Calculated properties

Compound  Space group  System  experiment  Method  Result
elemental silicon  P21/m, monoclinic  at p = 6 GPa  Si (Fd-3m) at ambient pressure: density = 2.33 g/cm³ (bulk)  r2SCAN  a-axis length 6.029 Å; lattice parameter b 3.770 Å; cell length c 8.896 Å; ρ 2.393 g cm⁻³; average nearest-neighbour interatomic distance 2.294 Å; shortest Si–neighbor distance in the first coordination shell 2.248 Å
Mg2AsN3  Cmc21, orthorhombic  -  -  r2SCAN  a-axis length 9.929 Å; lattice parameter b 5.746 Å; cell length c 5.036 Å; ρ 3.827 g cm⁻³; average nearest-neighbour interatomic distance 1.875 Å
hcp elemental silver  -  -  a = 2.93, c = 4.79 Å (diffraction); Ag (Fm-3m): density = 10490 kg/m³ (>99% pure)  r2SCAN  a-axis length 2.909 Å; cell length c 4.732 Å; ρ 10.33 g cm⁻³; average nearest-neighbour interatomic distance 2.901 Å; average distance from Ag to its 12 nearest neighbors 2.905 Å
AgKSe  P4/nmm, tetragonal  -  a = 4.52, c = 7.59 Å, density = 4.84 g/cm³ (PbFCl type, X-ray density, X-ray diffraction)  HSE06  a-axis length 4.543 Å; cell length c 7.695 Å; ρ 4.725 g cm⁻³; average nearest-neighbour interatomic distance 2.989 Å
Ga2InSb3  I-4m2, tetragonal  at p = 3 GPa  -  r2SCAN  a-axis length 4.356 Å; cell length c 18.53 Å; ρ 5.850 g cm⁻³; average nearest-neighbour interatomic distance 2.648 Å; shortest Ga–neighbor distance in the first coordination shell 2.625 Å; longest Ga–neighbour distance in the first coordination sphere 2.631 Å
NiRuMoNb  P-1, triclinic  -  -  r2SCAN  a-axis length 3.804 Å; lattice parameter b 3.835 Å; cell length c 3.908 Å; ρ 10.15 g cm⁻³; average nearest-neighbour interatomic distance 2.700 Å; average distance from Mo to its 12 nearest neighbors 2.722 Å
Ta6NiPt3  Amm2  +0.75% biaxial strain in the (100) plane  -  PBEsol  a-axis length 4.621 Å; lattice parameter b 4.686 Å; cell length c 15.13 Å; ρ 17.54 g cm⁻³; average nearest-neighbour interatomic distance 2.700 Å; shortest Pt–neighbor distance in the first coordination shell 2.648 Å
Au2ScLuO6  P2/m, monoclinic  +4.5% (100) biaxial strain  -  r2SCAN  a-axis length 6.320 Å; lattice parameter b 3.373 Å; cell length c 6.899 Å; ρ 8.226 g cm⁻³; average nearest-neighbour interatomic distance 2.062 Å; shortest O–neighbor distance in the first coordination shell 1.967 Å